First-principles data

MACE-MPA-0 (machine-learned potential) gives Sn₂Ge₇Si₃ (P3m1, No. 156) a formation enthalpy of 0.06 eV per atom.
DFT-PBEsol predicts that HfTiSi2 (P21/m) has a formation enthalpy of -0.86 eV per atom.
DFT-r2SCAN gives TiTaNb2Co8 (R3m) (-3% biaxial strain in the (0001) plane) a cell parameter a of 4.558 Å, a cell length c of 23.56 Å, a crystal density of 10.41 g/cc, a mean nearest-neighbour distance of 2.413 Å, a min. Nb–1NN distance of 2.664 Å and a longest Nb bond length in the first coordination shell of 2.928 Å.
PBE+D3(BJ) gives ZnSn₂CdO₄ (P4mm, No. 99) (remark: doubtful: the gap is so narrow that the bands may be crossed or inverted) a calculated smallest valence-to-conduction band gap at the same k-point of 0.636 eV.
rVV10 predicts that GeSb2Te4 (R3m) has a volume of 32.8 Å3/atom.
DFT-PBEsol predicts that cubic spinel In₂ZnO₄ (-1% [110] uniaxial strain) has a volume of 12.7 Å3/atom.
SCAN predicts that Ni₃PdGeSi₃ (Pm, No. 6) (+2% biaxial strain parallel to (100)) has a density of states N(E) averaged over approximately EF ± 0.2 eV of 0.285 states/eV per atom, a total energy per atom referenced to zero strain of 9.444 meV atom⁻¹ and an average in-plane stress (tensile positive) of 4.932 GPa.
DFT-PBEsol gives CuKO₂ (Cmcm, No. 63) (remark: doubtful) a cell parameter a of 4.461 Å. In experiments on it, a = 4.37, b = 11.75, c = 5.42 Å (diffraction, on the paper's own axes).
B3LYP gives WBa₃S₆ (Fm3̄m, No. 225) a calculated smallest valence-to-conduction band gap at the same k-point of 1.207 eV.
RPBE predicts that GaPSe4 (I-4) (-3.6% biaxial strain in the (001) plane) has a calculated smallest valence-to-conduction band gap at the same k-point of 1.967 eV.
PBE+D3(BJ) gives AlB₃N₃P (Pmm2, No. 25) a volume of 11.5 Å3/atom.
DFT-r2SCAN gives SnCo₃Nb₃GeSi₂ (Pm, No. 6) (remark: doubtful: it includes the strain energy of another functional's geometry) a formation enthalpy of -0.22 eV per atom.